Calculated properties

Q: What does DFT-LDA give for Li$_2$CrO$_3$ (C2/m) (remark: not the ground state)?
A: The average volume per atom is 7.8 Å³/atom.

Task: estimate the DFT (PBE) result for Au$_4$Zn (R$\bar{3}$m) ((0001) in-plane biaxial strain of -2.4%).
Answer: average volume per atom 17.0 Å³/atom

Q: What does rVV10 give for SnGeTe2 (Pmn21) (-1.5% biaxial strain in the (010) plane)?
A: The average volume per atom is 31.3 Å³/atom.

In the lab, K4BeP2 (R-3m) shows a volume of 32.36 Å³/atom (diffraction).
Q: What does DFT (PBE) give for K$_4$BeP$_2$ (R$\bar{3}$m)?
A: The average volume per atom is 32.7 Å³/atom.

Task: estimate the MACE-MPA-0 (machine-learned potential) result for Ga$_7$AlN$_8$ (P$\bar{4}$m2).
Answer: average volume per atom 11.6 Å³/atom

Q: What does r2SCAN meta-GGA give for CdAs$_2$ (cadmium diarsenide) (I4$_1$22) ((001) in-plane biaxial strain of +2%)?
A: The average volume per atom is 26.1 Å³/atom.

Experiment gives unstrained Gd2O3 (Ia-3) a volume of 15.70 Å³/atom (diffraction).
Q: What does SevenNet-0 (machine-learned potential) give for hexagonal gadolinium sesquioxide (P$\bar{3}$m1) (-3% strain applied along the [1$\bar{1}$00] axis)?
A: The average volume per atom is 14.4 Å³/atom.

As measured, Hf3N4 (I-43d) has a volume of 10.75 Å³/atom (diffraction).
Task: estimate the vdW-DF-cx result for Hf$_3$N$_4$ (trihafnium tetranitride) (Fd$\bar{3}$m).
Answer: average volume per atom 13.1 Å³/atom

Task: estimate the r2SCAN meta-GGA result for Ti$_5$MoN$_6$ (C2/m) (-3.6% strain applied along the [001] axis).
Answer: average volume per atom 9.5 Å³/atom

Task: estimate the DFT (PBEsol) result for PdNiIn$_3$ (P3m1) (-0.75% strain applied along the [11$\bar{2}$0] axis).
Answer: average volume per atom 18.5 Å³/atom

Task: estimate the PET-OMAD-S (machine-learned potential) result for HfTi$_3$Si$_4$ (Pmmm) (-1% strain applied along the [010] axis).
Answer: average volume per atom 14.9 Å³/atom

Q: What does PET-OMAD-S+D3(BJ) (machine-learned potential) give for InGaS$_2$ (R3m)?
A: The average volume per atom is 22.2 Å³/atom.

Task: estimate the SevenNet-0 (machine-learned potential) result for RbCdF3 (Pm-3m).
Answer: average volume per atom 18.3 Å³/atom

Task: estimate the r2SCAN meta-GGA result for rock-salt BaO (Fm-3m).
Answer: average volume per atom 21.8 Å³/atom

Q: What does PET-OMat-S (machine-learned potential) give for W$_7$Mo (P$\bar{4}$m2) (+1.5% strain applied along the [110] axis)?
A: The average volume per atom is 16.5 Å³/atom.

As measured, unstrained GaN (P63mc) has a volume of 11.52 Å³/atom (diffraction).
Task: estimate the GFN1-xTB (tight binding) result for zincblende gallium mononitride (+0.5% strain applied along the [111] axis).
Answer: average volume per atom 13.0 Å³/atom

Experiment gives MgLa2TiO6 (P21/c) a volume of 12.10 Å³/atom (diffraction).
Q: What does DFT (PBEsol) give for double perovskite MgLa$_2$TiO$_6$?
A: The average volume per atom is 12.0 Å³/atom.

Task: estimate the DFT-LDA result for MgCdS$_2$ (R$\bar{3}$m).
Answer: average volume per atom 18.3 Å³/atom

Task: estimate the MACE-MPA-0 (machine-learned potential) result for NaLaPb$_2$O$_6$ (Amm2).
Answer: average volume per atom 15.6 Å³/atom

Task: estimate the Stillinger-Weber (force field) result for Zn$_3$S$_2$Te (I$\bar{4}$m2).
Answer: average volume per atom 22.8 Å³/atom

Task: estimate the PET-OMat-S (machine-learned potential) result for MgSnSeTe (P4/mmm) (-1.5% strain applied along the [110] axis).
Answer: average volume per atom 27.1 Å³/atom

Task: estimate the DFT-LDA result for Ta2GeC (P3m1).
Answer: average volume per atom 16.2 Å³/atom

Task: estimate the rVV10 result for CuZnO$_2$ (P4mm).
Answer: average volume per atom 12.5 Å³/atom

Q: What does PET-MAD-S 1.6 (machine-learned potential) give for ZrNb$_2$N$_3$ (P$\bar{3}$m1) (at 6 GPa)?
A: The average volume per atom is 11.0 Å³/atom.